DFT results

We ran LDA on the neutral V<sub>Re</sub> defect in a sheet of ReMoS<sub>4</sub> (36-atom cell, from the pure elements) and found that its defect formation enthalpy ΔH<sub>f</sub> is 1.5 eV. When trigonal Al<sub>6</sub>Co<sub>2</sub>CuIr<sub>3</sub>(10-10) in #164 (7.3 Å film) is calculated with PBE, the WF is 4.6 eV. When cubic RuReTi<sub>2</sub>(110) in #225 (8.8 Å film) is calculated with PBE, the N(E) within ~0.2 eV of E<sub>F</sub> is 1.014 states/eV per atom. We ran HSE06@PBE on an isolated sheet of SnHf<sub>2</sub>S<sub>6</sub> and found that its ionisation energy is 7.2 eV. When orthorhombic InAuPdPt in #25 is calculated with PBE (remark: without LO-TO splitting), the top zone-centre optical mode is 165 cm⁻¹. When an isolated sheet of orthorhombic CrBiS<sub>2</sub>Br<sub>2</sub> in #25 (2 layers) is calculated with LDA, the N(E) within ~0.2 eV of E<sub>F</sub> is 0.266 states/eV per atom, the near-E<sub>F</sub> spin polarization is 99.96 % and the maximum local spin moment is 3.354 μB. Experiment gives bulk PtGe (Pnma) a band gap of 0 eV (a metal, no gap). When MnP-type PtGe(001) (12.3 Å film) is calculated with SCAN, the theoretical band gap is 0.0 eV. When tetragonal Zr<sub>2</sub>CO(110) in #123 (9.2 Å film) is calculated with PBEsol, the WF is 2.8 eV. When monoclinic NiCo<sub>2</sub>Cl<sub>5</sub>Br in #8 is calculated with PBEsol (remark: doubtful: it includes the strain energy of another functional's geometry), the E<sub>f</sub> is -0.6 eV/atom. We ran PBEsol on B substituting for C in Hf2CSi in Imm2 (1 in 8) and found that its ΔE<sub>sub</sub> is -0.5 eV. We ran r2SCAN on the Hf<sub>V</sub> defect (3-fold site) in orthorhombic V<sub>5</sub>B<sub>2</sub>Si in #69 (1 in 20) and found that its ΔE<sub>sub</sub> is 1.1 eV. When orthorhombic Al<sub>2</sub>Ni(001) in #71 (4.0 Å film) is calculated with PBE, the WF is 4.2 eV.